Computed values

| Compound | Space group | observed | Functional | Bulk modulus [GPa] |
|---|---|---|---|---|
| MnFeB2 | Amm2 | - | GGA-PBEsol | 292 |
| monoclinic Ca3Mg2Ga4 | C2/m, No. 12 | - | r2SCAN meta-GGA | 42 |
| monoclinic La3Au2Si4 | C2/m, No. 12 | - | PET-MAD-S 1.6 (machine-learned potential) | 78 |
| BaIn2Ir4Sn4 | I-42m | - | GGA-PBEsol | 124 |
| monoclinic Sn2TiS4TeSe | Cm, No. 8 | - | rVV10 | 31 |
| monoclinic ordered RuGe0.5Si0.5 | P21, No. 4 | - | GGA-PBEsol | 213 |
| tetragonal Ba2SrCaBi2 | P-4m2, No. 115 | - | PET-OMat-S (machine-learned potential) | 22 |
| orthorhombic IrAsTe | Pmn21, No. 31 | - | PET-OMat-S+D3(BJ) (machine-learned potential) | 145 |
| orthorhombic BaAu2SnS4 | I222, No. 23 | - | PET-OMat-S (machine-learned potential) | 25 |
| K2Cd2STeSe | Cm | - | GGA-PBEsol | 20 |
| tetragonal Cs3RbPd2H8 | P-4, No. 81 | - | SevenNet-l3i5 (machine-learned potential) | 10 |
| CsLiSeO4 | F-43m | - | GGA-PBEsol | 36 |
| tetragonal WPd2Ag | P4/mmm, No. 123 | - | GGA-PBEsol | 199 |
| NaNbRhIn | F-43m | - | HSE06 hybrid DFT | 135 |
| orthorhombic Na4CuAgCl6 | Cmmm, No. 65 | - | MACE-MPA-0 (machine-learned potential) | 23 |
| tetragonal Ti2NiAl | I4/mmm, No. 139 | - | MEAM (force field) | 150 |
| cubic Sr2RuH6 | Fm-3m, No. 225 | - | r2SCAN meta-GGA | 53 |
| tetragonal TaIr2RuSi2 | I4mm, No. 107 | - | MACE-MPA-0 (machine-learned potential) | 304 |
| wurtzite GaN | P63mc, No. 186 | bulk modulus 202.4 GPa (experimental value quoted from Tsuchiya et al.) | GGA-PBEsol | 188 |
| tetragonal Ba4SrCa3Bi4 | I-42m, No. 121 | - | PET-OMat-S (machine-learned potential) | 22 |
| monoclinic FrCdI3 | C2/m, No. 12 | - | GGA-PBEsol | 7 |
| Mg6S5Se | R3 | - | MACE-MPA-0 (machine-learned potential) | 52 |
| Pd8TeS | P-4 | - | GGA-PBEsol | 167 |
| tetragonal ZrNb4VIr2 | P-4m2, No. 115 | - | PET-MAD-S 1.6 (machine-learned potential) | 175 |